Calculated properties

rev-vdW-DF2 run on CrGaS2Br2 [Pmm2] finished: magnetic moment = 0.50 μB per atom
PBEsol run on rubidium iron chloride (RbFeCl₃) [P6₃/mmc] finished: magnetic moment = 0.80 μB per atom
PBE run on tungsten vanadium oxide (WVO₄) [Cmmm], (010) surface, thickness t = 3.4 Å finished: magnetic moment = 0.42 μB per atom
PBEsol run on PdNi [R-3m], (11-20) surface, 5.4 Å film finished: magnetic moment = 0.56 μB per atom
r²SCAN run on bcc elemental iron [Im3̄m] finished: magnetic moment = 2.54 μB per atom; vs lab value: saturation moment per atom = 2.22 μB (magnetization)
HSE06 run on GeCrTe₃, 2D slab finished: magnetic moment = 0.60 μB per atom
PBEsol run on B2 iron rhodium finished: magnetic moment = 2.12 μB per atom; vs lab value: saturation moment per atom = 1.85 μB (CsCl-type, polycrystal, 52.0 at.% Rh; high-temperature ferromagnetic phase, extrapolated to 0 K, magnetization)
PBE+D2 run on Fe-Co compound FeCo₂ [P3̄m1], (0001) surface, thickness t = 18.2 Å finished: magnetic moment = 1.93 μB per atom
PBE+U run on SbCrO₃ [R32] finished: magnetic moment = 0.60 μB per atom
PBEsol run on Hf-Mo-Fe compound HfMoFe₄ [P6₃mc] (remark: doubtful) finished: magnetic moment = 0.19 μB per atom
PBE run on Mn-Co-Pd compound MnCo₂Pd [P4mm], (110) surface, thickness t = 3.9 Å finished: magnetic moment = 2.00 μB per atom
PBEsol run on dimanganese antimonide [P4/nmm], (100) surface, thickness t = 9.7 Å (remark: not the ground state) finished: magnetic moment = 1.57 μB per atom
RPBE run on Fe-Co compound Fe₂Co [Fmmm], (010) surface, thickness t = 9.9 Å finished: magnetic moment = 2.33 μB per atom
PBE run on Co-Ni-Al compound CoNiAl₂ [P4/mmm] finished: magnetic moment = 0.14 μB per atom
PBEsol run on Na₂ReI₄Br₂, 2D slab finished: magnetic moment = 0.33 μB per atom
LDA+U run on manganese cobalt zinc fluoride (MnCo₂ZnF₈) [Pm] (remark: doubtful: the cell isn't fully relaxed) finished: magnetic moment = 0.92 μB per atom
LAK run on gadolinium orthovanadate [I4₁/amd], (110) surface, thickness t = 10.3 Å finished: magnetic moment = 1.17 μB per atom
PBE run on cubic cobalt diselenide [Pa3̄], (001) surface, thickness t = 8.8 Å finished: magnetic moment = 0.14 μB per atom
PBE run on full-Heusler FeCo₂Si, (110) surface, thickness t = 5.9 Å finished: magnetic moment = 1.19 μB per atom
rev-vdW-DF2 run on Cr₃CoS₄Br₄ [Amm2], 2D slab, 1-layer slab finished: magnetic moment = 0.75 μB per atom
PBE run on HoBi [Fm-3m], (001) surface, 6.3 Å film (remark: doubtful: the cells may be in different spin or electronic states, so their differences needn't come from the stated change) finished: magnetic moment = 1.97 μB per atom
r²SCAN run on Pt-Ni compound PtNi₃ [C2/m], (100) surface, thickness t = 12.7 Å finished: magnetic moment = 0.75 μB per atom
PBE run on Sm-Cd compound SmCd [Pm3̄m], (110) surface, thickness t = 5.5 Å finished: magnetic moment = 3.16 μB per atom
PW91 run on Co-Fe compound CoFe [Cmmm], (010) surface, thickness t = 6.0 Å finished: magnetic moment = 2.21 μB per atom
LDA run on Co3Ag [Pm-3m] finished: magnetic moment = 1.24 μB per atom
PBE run on gold chromium oxide (AuCrO₂) [R3̄m], (112̄0) surface, thickness t = 6.1 Å finished: magnetic moment = 0.75 μB per atom
LDA run on ordered FeS₀.₂₅Te₀.₇₅ [Fmm2] finished: magnetic moment = 0.83 μB per atom
LDA run on titanium vanadium oxide (TiVO₄) [Cmmm] finished: magnetic moment = 0.17 μB per atom
PBEsol run on manganese bismuthide [P6₃/mmc], (112̄0) surface, thickness t = 4.2 Å finished: magnetic moment = 1.65 μB per atom
rVV10 run on iron(III) oxychloride [Pmmn] (remark: not the ground state) finished: magnetic moment = 1.32 μB per atom
LDA run on iron monoboride [Pnma], (001) surface, thickness t = 7.9 Å finished: magnetic moment = 0.76 μB per atom
LDA run on lithium manganese arsenide (LiMnAs) [P4/nmm] (remark: not the ground state) finished: magnetic moment = 0.49 μB per atom